Within rev-vdW-DF2, Bi2Te3 (R3m) is found to have a computed band-gap energy of 0.2 eV. In experiments on Bi2Te3 (rhombohedral tetradymite, R-3m), the band gap is 0.15 eV (spectroscopy).
Within r²SCAN+rVV10, C15 CaIr2 (#227) is found to have a computed band-gap energy of 0.0 eV. Experiment gives CaIr2 (Fd-3m) a band gap of 0 eV (C15, a metal, no gap).